Computed values

compound; symmetry; case; experiment; functional; remark; result
tetragonal YCuBC; No. 129; -; -; PET-OMat-S (machine-learned potential); -; lowest Γ-point phonon frequency excluding acoustic modes (imaginary reported as negative) 124.9 cm-1
monoclinic NaAlSnTe2Se2; No. 5; -; -; LDA; -; conduction-band effective mass 0.39 m_0
triclinic LaNiO4; No. 2; ε_[001] = -1%, uniaxial; -; HSE06; doubtful; theoretical E_g 2.2 eV
monoclinic Nb2ZnCl6; No. 12; -; -; HSE06+D3(BJ); -; volume per atom 20 Å3/atom
tetragonal BeAl2Se4; No. 82; -; -; r²SCAN+rVV10; doubtful; direction-averaged hole mass m_h (harmonic mean) 0.485 m_0
orthorhombic In4AsBi3; No. 25; -; -; N12; -; volume per atom 36 Å3/atom
Sr4H3F5; P-43m; -; -; PBEsol; -; K_0 59 GPa
monoclinic BaH4O2BrCl; No. 8; -; -; HSE06; -; theoretical minimum direct energy gap 6.137 eV
monoclinic MoAuSe4; No. 10; -; -; r²SCAN+rVV10; -; volume per atom 23 Å3/atom
trigonal BaRhAsO6; No. 149; -; -; HISS; -; volume per atom 14 Å3/atom
trigonal MgHg2Zn3Te6; No. 156; -; -; PBEsol; without LO-TO splitting; highest optical phonon frequency at Γ 273 cm-1
zinc-blende CdTe; F-43m; +4.5% shear strain between [001] and [110]; unstrained CdTe (zincblende, F-43m): band gap 1.4 eV; r²SCAN; -; theoretical E_g 1.0 eV
Ba2AgAs; R-3m; on the lattice of Ba2AgP; -; DD-RSH-CAM; -; theoretical E_g 1.0 eV
tetragonal LiAgGa2S4; No. 121; -; -; PBEsol; without LO-TO splitting; highest optical phonon frequency at Γ 406 cm-1
tetragonal In5AlSb6; No. 115; -; -; PET-OMat-S (machine-learned potential); -; volume per atom 35 Å3/atom
rutile SnO2; P42/mnm; +2.4% uniaxial strain along [001]; unstrained SnO2 (P42/mnm): volume 11.92 Å³/atom (diffraction); r²SCAN; -; volume per atom 12 Å3/atom
orthorhombic SrPtBi2; No. 65; -; -; PBEsol; -; enthalpy of formation -0.6 eV atom⁻¹
Ta3In; P4/mmm; +2.4% uniaxial strain along [001]; -; r²SCAN; -; volume per atom 19 Å3/atom
tetragonal Cs5CuO2Te; No. 123; -; -; PBEsol; doubtful; static dielectric constant κ 12
orthorhombic SrMnIrAs2; No. 22; -; -; PBEsol; -; volume per atom 19 Å3/atom
Ga3AlP2As2; P3m1; +1.6% uniaxial strain along [1-100]; -; r²SCAN; -; "unit-cell edge length a 3.965 Å; cell length c 12.90 Å; theoretical density 4.279 g/cm³; average nearest-neighbour interatomic distance 2.393 Å; min. Al–1NN distance 2.393 Å; d_max from Al to its first coordination shell 2.466 Å"
tetragonal LaGa6Pd; No. 123; -; -; r²SCAN; doubtful; density of states N(E) averaged over approximately E_F ± 0.2 eV 0.275 states/eV per atom
tetragonal ZrMg2Ga; No. 139; fixed ZrIn2Ga cell; -; HSEsol; without LO-TO splitting; highest optical phonon frequency at Γ 296 cm-1
monoclinic GeNbSi2C3Sn; No. 8; -; -; r²SCAN; -; volume per atom 15 Å3/atom